{"formula": "hexagonal RbCo4O8", "sg": "#194", "xc": "DFT (r2SCAN)", "V/N [Å3/atom]": 14.0}
{"formula": "IrTeCl", "sg": "Pmmn", "case": "no spin", "xc": "r2SCAN+rVV10", "calculated energy gap [eV]": 0.00}
{"formula": "NaCl-type potassium iodide", "xc": "DFT-PBE", "calculated minimum direct energy gap [eV]": 3.86, "experimental value": "band gap 6.3 eV"}
{"formula": "monoclinic AgCoF5", "sg": "#15", "xc": "PBE+U", "calculated energy gap [eV]": 0.56}
{"formula": "cubic K4BaU3O12", "sg": "#229", "xc": "DFT (r2SCAN)", "volumetric mass density [g/cm3]": 5.80, "decomposition energy (negative if stable) [meV per atom]": 35, "cohesive energy (E_coh) [eV per atom]": 5.79}
{"formula": "rhombohedral Cs2BaEuI6", "sg": "#146", "xc": "DFT-PBE", "volumetric mass density [g/cm3]": 3.94, "decomposition energy (negative if stable) [meV per atom]": 11, "cohesive energy (E_coh) [eV per atom]": 2.98}
{"formula": "RbI", "sg": "P63/mmc", "xc": "rev-vdW-DF2", "volumetric mass density [g/cm3]": 2.87, "decomposition energy (negative if stable) [meV per atom]": 91, "experimental value": "RbI (rock salt, Fm-3m): density 3.551 g/cm³ (single crystal, 295 K, X-ray)"}
{"formula": "alpha-iron sesquioxide", "sg": "#167", "case": "double counting: following, kelvin: 600", "xc": "PBEsol+DMFT at 600 K with no U on the anions, paramagnetic", "paramagnetic DMFT band gap [eV]": 2.9, "largest long-lived local moment along one axis in paramagnetic DMFT [μ_B]": 4.6, "maximum instantaneous local moment along a single axis (DMFT) [μ_B]": 4.64, "experimental value": "Fe2O3 (hematite (corundum type), R-3c): band gap 2.0 eV (literature experiment)"}
{"formula": "zavaritskite (bismuthyl fluoride)", "xc": "hybrid DFT (HSE06)", "calculated minimum direct energy gap [eV]": 4.55, "experimental value": "band gap 3.4 eV"}
{"formula": "hexagonal YbAuAs", "sg": "#194", "xc": "DFT (r2SCAN)", "volumetric mass density [g/cm3]": 11.36, "decomposition energy (negative if stable) [meV per atom]": -30, "cohesive energy (E_coh) [eV per atom]": 3.75, "DOS at EF [per eV per atom]": 0.14}
{"formula": "MgCu2-type SrAl2", "sg": "Fd-3m", "case": "no spin", "xc": "DFT-PBE", "volumetric mass density [g/cm3]": 3.31, "cohesive energy (E_coh) [eV per atom]": 3.08, "DOS at EF [per eV per atom]": 0.49, "experimental value": "SrAl2 (orthorhombic, Imma): density 3.12 g/cm³"}
{"formula": "Ir3Se5Br", "sg": "Cm", "xc": "r2SCAN+rVV10", "volumetric mass density [g/cm3]": 9.58, "decomposition energy (negative if stable) [meV per atom]": 50, "cohesive energy (E_coh) [eV per atom]": 4.55}